DFT results

Q: What does r2SCAN+rVV10 give for Mg4TeSe2S in R-3m?
A: The bulk modulus is 66 GPa.

Q: What does r2SCAN meta-GGA give for HfNb3C4 in Pm-3m?
A: The bulk modulus is 295 GPa.

Task: estimate the r2SCAN meta-GGA result for LiCa4In3 in R-3m.
Answer: enthalpy of formation -0.5 eV/atom

Q: What does r2SCAN+rVV10 give for SnW2O8 in C2/c?
A: The magnetization M is 0.0 μB/atom.

Task: estimate the r2SCAN meta-GGA result for γ-P3N5 (001) in Imm2 (remark: may be polar).
Answer: surface formation energy 1.8 J/m2

Q: What does r2SCAN meta-GGA give for Al2Hf5N3 (01-18) in R-3m?
A: The surface formation energy is 1.9 J/m2.

Q: What does r2SCAN meta-GGA give for CoPt3Bi8 in P2/m?
A: The ħω_p (r²SCAN) is 3.84 eV, the r2SCAN resistivity of a square wire of width 8 nm at 300 K is 37.1 micro-ohm cm, the phonon contribution to the resistivity at 77 K (Ziman formula, r2SCAN meta-GGA) is 4.05 micro-ohm cm, the electron transport lifetime τtr at 300 K (Drude model, r2SCAN) is 16.8 fs, the phonon-limited temperature coefficient of resistivity α (r2SCAN, 300 K) is 0.346 % per K and the resistivity anisotropy ρ_max/ρ_min (r2SCAN) is 1.51.

Q: What does r2SCAN meta-GGA give for Ti6C2O in C2/m?
A: The modulus of elasticity in shear is 111 GPa and the elastic modulus (E) is 274 GPa.

Q: What does r2SCAN meta-GGA give for hexagonal CrSi2?
A: The bulk modulus is 216 GPa.
In the lab, it shows a bulk modulus of 172 GPa (single crystal).

Q: What does r2SCAN meta-GGA give for Sc2BiSe in I4_1/amd?
A: The theoretical density is 6.57 g/cm³, the decomposition energy ΔEd (compound minus competing phases) is 76 meV atom⁻¹, the cohesive energy of the solid is 4.48 eV/atom and the N(EF) is 0.54 per eV per atom.

Task: estimate the r2SCAN+rVV10 result for Sc3Rh7P4 in C2/m.
Answer: V/N 15 Å^3/atom

Task: estimate the HSE06 hybrid DFT result for BeTe in F-43m.
Answer: electronic dielectric constant 6.81, lowest Γ-point optical vibrational wavenumber 471 cm-1 and highest phonon frequency at Γ with the non-analytical term correction 509 cm-1
In the lab, it shows an electronic permittivity of 6.9.

Task: estimate the Boltzmann equation in r2SCAN result for BaZn2(AsO4)2 in P2_1/c.
Answer: relative coherence contribution to the lattice thermal conductivity at 300 K (BTE, r2SCAN) 29.61 % and mean relative spectral width of the phonon modes at 300 K from Boltzmann transport theory at the r²SCAN level 4.34 %

Q: What does r2SCAN meta-GGA give for MgHg2BeO4 in I-42m?
A: The enthalpy of formation is -1.5 eV/atom.

Q: What does BSE on r2SCAN give for Pb3O2Se in Cmcm?
A: The O K-edge XLD is 0.88 Mb and the redshift of the first oxygen K-edge peak from the conduction band onset by the Bethe-Salpeter equation is -1.8 eV.

Task: estimate the r2SCAN meta-GGA result for HfTiN in I41md.
Answer: enthalpy of formation -1.3 eV/atom

Q: What does HSE06 hybrid DFT give for Li2MgZrO4 in I-4m2?
A: The calculated band gap is 4.8 eV.

Task: estimate the r2SCAN meta-GGA result for La2Al17 in R-3m.
Answer: bulk modulus 81 GPa

Q: What does AMSET without the carriers' screening of phonons (r2SCAN's bands fitted to HSE06's, with spin-orbit coupling) give for Ca3Si2P4 in P2_1/c?
A: The AMSET hole drift mobility at T = 600 K is 18 cm2/V·s, the maximum p-type power factor at 600 K from AMSET is 4.4 μW/(cm K²), the Seebeck coefficient calculated with AMSET at 600 K and a hole concentration of 10¹⁹ cm⁻³ is 327 μV K⁻¹, the figure of merit zT at 600 K and optimal hole doping, using an assumed value of κl is 0.23, the hole mobility μh at 600 K along the second-highest-mobility axis (AMSET) is 18 cm2/V·s and the Fröhlich scattering rate for holes in the pristine material at 600 K is 127.1 per ps.

Task: estimate the r2SCAN meta-GGA result for Ni2CuSi4 in R-3m.
Answer: theoretical density 5.28 g/cm³, decomposition energy ΔEd (compound minus competing phases) 30 meV atom⁻¹, cohesive energy of the solid 4.83 eV/atom and N(EF) 0.24 per eV per atom

Q: What does HSE06 with spin-orbit coupling give for defect chalcopyrite ZnGa2S4?
A: The m*_DOS,e (n side) is 0.29 m0 and the calculated offset of the lowest direct gap above the band gap is 0.00 eV.

Task: estimate the HSE06 hybrid DFT result for HgGaON in Pca2_1.
Answer: magnetization M 0.0 μB/atom

Q: What does r2SCAN+rVV10 give for CuCdGaS3 in Cc?
A: The V/N is 20 Å^3/atom.

Q: What does r2SCAN meta-GGA give for Gd3ZnAlS7 in P6_3 (remark: without scattering by spins)?
A: The aa component of the lattice thermal conductivity tensor at 300 K (BTE with r2SCAN force constants) is 1.16 W/(m·K), the lattice thermal cond. κ_latt ∥ b (T = 300 K, r2SCAN, Boltzmann eq.) is 1.16 W/(m·K), the r2SCAN BTE lattice thermal conductivity along c at 300 K is 2.07 W/(m·K), the lattice contribution to the thermal conductivity at 300 K (directional average, single isotope per element, r2SCAN + BTE) is 1.49 W/(m·K) and the κL along the highest-κ direction at 300 K (r2SCAN, BTE) is 2.07 W/(m·K).